Mg3ZnSn2O8 in R-3m, rhombohedral, germanium substituting for tin, substitution level 1/4 | PBEsol | lattice constant a: 6.043 angstrom | length of lattice vector c: 14.69 angstrom | average bond length at the dopant site (4 nearest neighbors): 1.807 angstrom | per-atom volume change ΔV/V0: -2.555 %
Mg3Se2S in Cmc2_1, orthorhombic, (010) surface plane, 10.8 Å thick | HSE06@PBE | computed smallest direct gap: 3.728 eV
ScGeSbTe4 in R3m, rhombohedral | rev-vdW-DF2 | mean density of states in a window of roughly ±0.4 eV centred on EF: 0.127 states/eV per atom
ZrTa2C3 in P-3m1, (10-10) surface, 11.0 Å film | PBEsol | work function Φ: 4.46 eV
GaCl2 in Pnna, orthorhombic, (001) surface plane, 9.5 Å thick | PET-OMat-S (machine-learned potential) | surface formation energy: 0.01 J/m^2
FeCo2 in P-6m2, hexagonal, (11-20) surface plane, 3.7 Å thick | PBEsol | computed VBM–CBM gap: 0.00 eV
ScAlAs2 in R-3m, rhombohedral, sulfur substituting for arsenic, doped with 12.5% sulfur | optB86b-vdW (remark: doubtful) | mean density of states in a window of roughly ±0.4 eV centred on EF: 0.281 states/eV per atom
Sn2GeSi in R3m, rhombohedral, neutral oxygen interstitial, calculated in a cell of 28 atoms | PBE | mean density of states in a window of roughly ±0.4 eV centred on EF: 0.191 states/eV per atom
LiMnVO4 in Cmcm, orthorhombic | LDA (remark: not the ground state) | largest on-site spin moment: 3.928 μB
Zn3S2Se in P3m1, trigonal, neutral selenium monovacancy, calculated in a cell of 24 atoms | PBEsol | average outward displacement of the defect's nearest neighbors: -0.245 angstrom | max. displacement of host atoms: 0.456 angstrom
rutile TiO2, (001) surface plane, 5.9 Å thick | PW91 | valence band maximum below the vacuum level: 6.76 eV; vs observed: ionisation energy = 7.36 eV (single crystal, (001) face, photoelectron spectroscopy)
Ru in Fm-3m, cubic, (110) surface plane, 5.3 Å thick | PBEsol | surface formation energy: 3.26 J/m^2